Calculated properties

HgCd$_{2}$SeS$_{2}$ (Imm2, no. 44) by r²SCAN+rVV10 => ΔH$_{f}$ -0.58 eV per atom
MgNiMnF$_{6}$ (P4$_{2}$nm, no. 102), temperature: 300, mass of: Mg, mass: 57.0 by Boltzmann equation in r²SCAN+U, with Mg's mass set to 57 (remark: without scattering by spins) => κ$_{l}$,avg (300 K, BTE, r2SCAN+U, mass of one element modified) 8.85 W/m·K, κ$_{L}$ along the highest-κ$_{L}$ direction with one element's mass modified (BTE, r²SCAN+U, 300 K) 10.88 W/m·K, κ$_{lat}$ along the lowest-conductivity axis (T = 300 K, BTE, r²SCAN+U, mass of one atomic species changed) 7.84 W/m·K, r²SCAN+U Boltzmann-transport phonon thermal conductivity anisotropy factor (maximum/minimum) at 300 K with one element's atomic mass altered 1.39, mean lattice thermal conductivity κ$_{l}$ at 300 K with all elements monoisotopic and one assigned a different mass (Boltzmann transport, r2SCAN with a Hubbard U) 8.95 W/m·K, lattice thermal conductivity along the a axis at 300 K from the Boltzmann transport equation using r²SCAN+U, with the mass of one element altered 7.84 W/m·K
Sc$_{4}$AsTe$_{3}$ (Cmmm, no. 65) by r2SCAN meta-GGA => calculated density 5.44 g/cm3, energy above the lowest-energy combination of other phases 48 meV per atom, cohesive energy 4.61 eV per atom, DOS at E$_{F}$ 0.55 per eV per atom
(0001) RbBiMo$_{2}$O$_{8}$ surface (P-3m1, no. 164) by r2SCAN meta-GGA => surface formation energy 0.19 J m⁻²
BaSbF (P2$_{1}$/m, no. 11) by r2SCAN meta-GGA => V/N 29.3 Å3/atom
Ta$_{3}$WNi$_{4}$B$_{4}$ (Pm, no. 6) by r2SCAN meta-GGA => V/N 10.7 Å3/atom
SiP (R-3c, no. 167), carriers: electrons by HSE06 with spin-orbit coupling where it matters, over all directions => effective mass of electrons 0.37 m_e
Be$_{2}$PH (R-3m, no. 166), element: P by r²SCAN-L => average ³¹P isotropic shielding 808 ppm, spread of ³¹P magnetic shielding constants among crystallographic sites 0 ppm
Sc$_{4}$SeS$_{5}$ (Pmmm, no. 47) by r²SCAN+rVV10 => V/N 21.9 Å3/atom
NaAlO$_{2}$ (P6$_{3}$/mmc, no. 194) by r2SCAN meta-GGA => V/N 9.4 Å3/atom
NbGaSi (Fdd2), (010) surface by r2SCAN meta-GGA => workfunction 3.76 eV
Hg$_{2}$TeF$_{5}$ (Cm, no. 8) by DFT-LDA => V/N 17.4 Å3/atom
Fe3Ag3Au2 (P4/mmm), (001) surface by r2SCAN meta-GGA => surface formation energy 1.04 J m⁻²
LiBeSiAsSe$_{2}$ (C222$_{1}$, no. 20) by r2SCAN meta-GGA => ΔH$_{f}$ -0.73 eV per atom
BeGe$_{4}$O$_{9}$ (C2/m, no. 12) by HSE06 hybrid DFT => V/N 9.2 Å3/atom
CrCl$_{2}$ (Pnnm, no. 58) by r2SCAN meta-GGA => maximum atomic magnetic moment μ$_{max}$ 3.40 μ_B, magnetic polarization J 0.00 T, FM stabilisation energy against the most favourable competing order -9 meV per magnetic atom [measured: ordered moment 3.86 μB (distorted rutile, for Cr)]
Ac$_{2}$O$_{3}$ (C2/m, no. 12) by DFT (PBEsol) => V/N 18.1 Å3/atom [measured: Ac2O3 (P-3m1): volume 18.16 Å³/atom (diffraction)]
MgCu4As2 (P42/mnm) by r²SCAN, from the Fermi surface => average plasma frequency ω$_{p}$ 3.16 eV
Sr$_{2}$Pb$_{3}$Si$_{3}$O$_{11}$ (P-6, no. 174) by HSE06 hybrid DFT => computed E$_{g}$ 4.18 eV
ZrSi$_{2}$ (P4$_{2}$/nmc, no. 137) by DFT (PBEsol) => intrinsic (phonon-limited) resistivity along the easy transport direction at 300 K 16.58 uOhm cm, ratio of the largest to the smallest principal resistivity 5.46, phonon-limited electrical resistivity at 77 K from the Ziman formula 1.88 uOhm cm, temperature coefficient of resistivity (TCR) due to electron-phonon scattering at 300 K 0.412 % per K, Drude relaxation time at 300 K 22.8 fs, ħω_p (PBEsol) 3.07 eV
Mo$_{3}$Tc$_{2}$Si$_{3}$ (I4/m, no. 87) by r2SCAN meta-GGA => computed E$_{g}$ 0.00 eV
BiSb (P6$_{3}$mc, no. 186) by HSE06 with spin-orbit coupling => computed E$_{g}$ 0.00 eV
ZrN (P6$_{3}$/mmc, no. 194) by r²SCAN+rVV10 => calculated density 7.28 g/cm3, energy above the lowest-energy combination of other phases 24 meV per atom, cohesive energy 7.40 eV per atom, DOS at E$_{F}$ 0.34 per eV per atom [measured: ZrN (NaCl type, Fm-3m): cohesive energy 7.52 eV per atom; ZrN (cubic, Fm-3m): density 7.35 g/cm³ (theoretical density)]
PtSnO$_{4}$ (I4/m, no. 87) by r2SCAN meta-GGA => ΔH$_{f}$ -1.17 eV per atom